{"compound": "bismuth monotelluride", "space_group": "Fm-3m", "method": "revTPSS", "calculated energy band gap [eV]": 0.0}
{"compound": "Al2B3N4P", "space_group": "Imm2", "method": "PBE+D3", "remark": "doubtful: it includes the strain energy of another functional's geometry", "formation enthalpy [eV atom⁻¹]": -0.8}
{"compound": "Mn4GaAlC4", "space_group": "C2/m", "method": "WC", "remark": "not the ground state", "net magnetization [μB per atom]": 0.9}
{"compound": "TiCrN2", "space_group": "P-3m1", "system": "+1% biaxial strain in the (0001) plane", "method": "DFT (PBEsol)", "strain perpendicular to the (0001) plane [%]": -0.708}
{"compound": "ordered Sn0.1Si0.4Ge0.5", "space_group": "I-4", "method": "GFN1-xTB (tight binding)", "transverse wave speed cT in a polycrystalline solid [km s⁻¹]": 2.966, "elastic-constant Debye temperature TD [K]": 342.4}
{"compound": "D022 VNi3", "method": "DFT (PBEsol)", "basal-plane ρλ [10⁻¹⁶ Ω m²]": 11.65, "(ρλ)_c [10⁻¹⁶ Ω m²]": 11.59}
{"compound": "Li2AgCd", "space_group": "F-43m", "method": "PBEsol+D3(BJ)", "elastic constant C44 [GPa]": 36.11}
{"compound": "wurtzite gallium nitride", "space_group": "P63mc", "system": "(0001) in-plane biaxial strain of -2%", "method": "PET-MAD-S 1.6 (machine-learned potential)", "strain energy per atom [meV per atom]": 12.84, "average in-plane normal stress (+ tensile, − compressive) [GPa]": -9.255}
{"compound": "BaSrHfTiO6", "space_group": "Cm", "system": "-2% uniaxial strain along [001]", "method": "PET-MAD-S 1.6 (machine-learned potential)", "strain energy per atom [meV per atom]": 4.349, "uniaxial normal stress (compression negative) [GPa]": -5.286}
{"compound": "MnFe2Co2", "space_group": "Imm2", "system": "-2% [100] uniaxial strain", "method": "DFT (PBEsol)", "remark": "doubtful", "distance from Co to its farthest first-shell neighbor [Å]": 2.440, "mean strain normal to the load axis [%]": -0.140}
{"compound": "KFeHf2O6", "space_group": "Amm2", "method": "DFT (PBEsol)", "formation enthalpy [eV atom⁻¹]": -2.5}
{"compound": "Pb2Rh", "space_group": "I4/mcm", "method": "PET-MAD-S 1.6 (machine-learned potential)", "volume per atom [A^3/atom]": 22, "measured": "volume 21.64 Å³/atom (diffraction)"}
{"compound": "In4AlGaAs2Sb4", "space_group": "Cm", "system": "+0.5% biaxial strain in the (010) plane", "method": "DFT (PBEsol)", "volume per atom [A^3/atom]": 31}
{"compound": "Mg4GeSiO8", "space_group": "F-43m", "method": "DFT (PBEsol)", "hole eff. mass (directional harmonic avg.) [m0]": 2.121, "Voigt–Reuss–Hill shear modulus [GPa]": 107.6, "Hill-averaged Young's modulus [GPa]": 267.5, "elastic constant C11 [GPa]": 297.0, "elastic constant C12 [GPa]": 112.0}
{"compound": "rock salt lithium iodide", "system": "under an applied pressure of 3 GPa", "method": "r2SCAN meta-GGA", "volume per atom [A^3/atom]": 24, "measured": "LiI (Fm-3m) at ambient pressure: volume 27.00 Å³/atom (diffraction)"}
{"compound": "AuSbSSe", "space_group": "Amm2", "method": "DFT (PBEsol)", "density of states N(E) averaged over approximately EF ± 0.2 eV [states/eV per atom]": 0.241, "mean magnitude of the group velocity on the Fermi surface [10⁵ m/s]": 8.132}
{"compound": "rubidium nickel chloride", "space_group": "P63/mmc", "method": "r2SCAN meta-GGA", "lowest Γ-point phonon frequency excluding acoustic modes (imaginary reported as negative) [cm^-1]": 42.71}
{"compound": "Cd2SeSO8", "space_group": "Amm2", "system": "(001) in-plane biaxial strain of +0.8%", "method": "PBE+D3(BJ)", "average electron effective mass [m0]": 0.41}
{"compound": "bismuth selenochloride", "space_group": "Pnma", "system": "[010], [001] shear strain component = +1.12%", "method": "HSE06@PBE", "calculated energy band gap [eV]": 2.3}
{"compound": "tausonite (strontium titanate)", "system": "(001) in-plane biaxial strain of +0.5%", "method": "DFT (PBE)", "lowest Γ-point phonon frequency excluding acoustic modes (imaginary reported as negative) [cm^-1]": -158.9, "⟨ε∞⟩": 6.351, "measured": "unstrained SrTiO3 (Pm-3m): electronic permittivity 6.1 (refractive index squared)"}
{"compound": "InGaSSe", "space_group": "P3m1", "system": "(0001) in-plane biaxial strain of -3%", "method": "PBE+D3(BJ)", "strain perpendicular to the (0001) plane [%]": 2.003}
{"compound": "Cd6TeS2Se3", "space_group": "C2", "method": "DFT (PBEsol)", "volume per atom [A^3/atom]": 28}
{"compound": "LiGaO2", "space_group": "Pna21", "method": "DFT (PBE)", "distance from Li to its farthest first-shell neighbor [Å]": 2.007}
{"compound": "HfPtSe4", "space_group": "C2/m", "method": "r2SCAN+D3(BJ)", "formation enthalpy [eV atom⁻¹]": -0.9}
{"compound": "ordered MoSe1.5Te0.5", "space_group": "P3m1", "system": "(0001) in-plane biaxial strain of -1.2%", "method": "PBE+D3(BJ)", "average electron effective mass [m0]": 0.48}
{"compound": "molybdenum diselenide", "system": "2D form, -0.5% equibiaxial in-plane strain", "method": "DFT (PBEsol)", "lowest Γ-point phonon frequency excluding acoustic modes (imaginary reported as negative) [cm^-1]": 168.3}
{"compound": "Ga2SbBi", "space_group": "P4mm", "system": "at 6 GPa", "method": "PBE+D3(BJ)", "lowest Γ-point phonon frequency excluding acoustic modes (imaginary reported as negative) [cm^-1]": 57.46}
{"compound": "InGaNSb", "space_group": "R3m", "method": "DFT (PBEsol)", "volume per atom [A^3/atom]": 21}
{"compound": "ThCr2Si2-type SrPd2Sb2", "space_group": "I4/mmm", "method": "MACE-MPA-0 (machine-learned potential)", "formation enthalpy [eV atom⁻¹]": -0.8}
{"compound": "RbCr4F13", "space_group": "I-4", "method": "PBE+U", "highest spin magnetic moment among all atomic sites [Bohr magnetons]": 2.920}
{"compound": "PdPtGe2", "space_group": "P4mm", "system": "started as Pmm2", "method": "MACE-MPA-0 (machine-learned potential)", "formation enthalpy [eV atom⁻¹]": -0.4}
{"compound": "Ga2H3P3O9", "space_group": "P63/m", "method": "r2SCAN+rVV10", "volume per atom [A^3/atom]": 11, "measured": "volume 11.55 Å³/atom (diffraction)"}